Formula, Symmetry, Functional, Cell volume per atom [A^3/atom], expt.
Na2LiInBr6, R3, DFT-LDA, 27, -
B1 GaN, -, PET-MAD-S 1.6 (machine-learned potential), 9, GaN (P63mc): volume = 11.52 Å³/atom (diffraction)